First-principles data

- tetragonal AgGaGeSe₄ (I4̄): r2SCANh, of the electrons alone, at long wavelengths Δn 0.008, RI 2.633
- orthorhombic intermetallic ZrTiCo (Pnma): r²SCAN mean atomic volume 16.5 Å³ per atom
- Bi3AsTe3S3 (R3m): rev-vdW-DF2 formation enthalpy -0.25 eV/atom
- orthorhombic lanthanum sulfide (LaS₂) (Pnma): Boltzmann equation in r2SCAN relative coherence contribution to the lattice thermal conductivity at 300 K (BTE, r2SCAN) 7.09 %, κL anisotropy (max/min) at 300 K from the r²SCAN phonon BTE 1.35, κ_lat along the lowest-conductivity axis (T = 300 K, r²SCAN) 2.33 W/mK, r2SCAN BTE mode-averaged phonon linewidth normalized by frequency at 300 K 1.69 %, κl,avg (300 K, phonon BTE, r2SCAN) 2.84 W/mK
- monoclinic Y₂OS₂ (P2₁/c): r²SCAN mean atomic volume 19.3 Å³ per atom; vs experimental value: volume = 19.20 Å³/atom (293 K, diffraction)
- GaSn2Bi (R3m): r²SCAN ρ 6.33 g/cm3, energy relative to the most stable decomposition products 18 meV per atom, atomization energy per atom 2.91 eV/atom, density of states at the Fermi level 0.05 per eV per atom
- SrNiIn4 (Cmcm), (100) surface, no spin: r²SCAN electron work function 3.81 eV
- tetragonal neodymium indium germanide (Nd₃In₄Ge) (I4/mcm): r²SCAN formation enthalpy -0.71 eV/atom